Calculated properties

- AlGa3O6 [R3], -1.5% biaxial strain in the (0001) plane: GFN1-xTB (tight binding) E_strain 4.496 meV atom⁻¹, mean in-plane stress σ_∥ (positive = tensile) -4.763 GPa
- Ag2Sc [I4/mmm]: DFT (PBEsol) volume per atom 18.0 Å^3/atom
- O4SiZr [Fmmm]: SevenNet-0 (machine-learned potential) volume per atom 24.6 Å^3/atom [experiment: O4SiZr (I41/amd): volume 10.94 Å³/atom (diffraction)]
- violarite (FeNi2S4) [Fd-3m]: PET-MAD-S 1.6 (machine-learned potential) volume per atom 14.5 Å^3/atom [experiment: volume 15.14 Å³/atom (diffraction)]
- AlBi2FeO6 [R3], +3% uniaxial strain along [0001]: DFT (PBE) volume per atom 12.6 Å^3/atom
- CrN2Zr [P4/mmm]: MACE-MPA-0 (machine-learned potential) volume per atom 10.7 Å^3/atom
- MoO3 [Pm-3m]: r2SCAN meta-GGA (remark: doubtful: two programs disagree under PBEsol) volume per atom 13.6 Å^3/atom [experiment: MoO3 (Pnma): volume 12.69 Å³/atom (diffraction)]
- CuPt-type In0.5Al0.5P: HSE06@PBE theoretical energy gap 2.09 eV [experiment: In0.5Al0.5P (alloy, F-43m): smallest direct gap 2.61 eV (film, 6e+17 carriers per cm³, p-type cladding layer in laser structure, photoreflectance)]
- Co8Nb3Ti [P-4m2]: DFT (PBEsol) lattice parameter a 4.676 Å, c 6.613 Å, ρ_calc 9.164 g/cm^3, mean nearest-neighbour (NN) spacing 2.459 Å
- ordered HgTe0.5S0.5 [R-3m]: DFT (PBEsol) volume per atom 23.8 Å^3/atom
- HoAgS2 [I41/amd]: r2SCAN meta-GGA largest local magnetic moment (spin contribution) 3.875 Bohr magnetons
- ZrTiNb4Si12 [P2]: DFT (PBEsol) density of states N(E) averaged over approximately E_F ± 0.4 eV 0.273 states/eV per atom
- N2NbV [P3m1]: DFT (PBE) (remark: without LO-TO splitting) maximum zone-center phonon frequency (no LO-TO splitting) 629 1/cm
- AuHgSn8 [C222], +1.6% uniaxial strain along [100]: vdW-DF2 volume per atom 31.9 Å^3/atom
- NaNiO2 [P-1]: r2SCAN meta-GGA magnetic moment 0.00 μB/atom
- O3Y2 [R-3c], +0.75% biaxial strain in the (0001) plane: HSE06@PBE theoretical energy gap 6.01 eV [experiment: unstrained O3Y2 (Ia-3): band gap 5.6 eV (approximate)]